Simulation summary

ordered Na₀.₅Li₂.₅Bi in #156 was studied in GW (G₀W₀@PBE), where its calculated band gap equals 1.03 eV.

Within r²SCAN, IrTiHf₂Si₄ in #6 (under uniaxial strain of -2.25% in the [010] direction, other dimensions fixed) is found to have a density of states within about 0.2 eV of the Fermi level of 0.382 states/eV per atom, an energy relative to the unstrained cell of 7.239 meV/atom and a uniaxial stress, positive in tension of -6.650 GPa.

Measurements on SiO2 (amorphous, fused silica) find a band gap of 8.7 eV. SiO₂ in #180 was studied in PBE0@PBE, where its calculated band gap equals 8.20 eV.

Al₂GaSbAs₂ in #119 (external pressure of 2 GPa) was studied in r2SCAN+D3(BJ), where its hole mass (harmonic mean over directions) equals 0.208 m_e.

In experiments on MgNaF3 (Pnma), the volume is 11.23 Å³/atom (225 K, diffraction). Within PBEsol+D3, perovskite MgNaF₃ in #62 is found to have a volume of 11.4 Å³/atom.

PdSr₂O₃ in #71 ((100)-plane biaxial strain: -1.5%) was studied in PBE, where its energy relative to the unstrained cell equals 6.503 meV/atom and its mean in-plane stress, positive in tension equals -4.425 GPa.

Measurements on Na3PS4 (P-421c) find a volume of 21.44 Å³/atom (300 K, diffraction). Na₃PS₄ in #121 was studied in PBE, where its volume equals 26.4 Å³/atom.

B₄AsPN₂ in #111 was studied in PBEsol, where its bulk modulus equals 219 GPa.